Calculated properties

Q: What does RPBE give for KYbSiS₄ (P2₁)?
A: The volume is 27.5 Å³ per atom.
When KYbSiS4 (P21) is measured, the volume is 24.10 Å³/atom (298 K, diffraction).

Task: estimate the PBEsol, at 300 K with vibrations, on the crystal relaxed again in that result for Ti₃GeC₂ (P6₃/mmc).
Answer: volume 12.1 Å³ per atom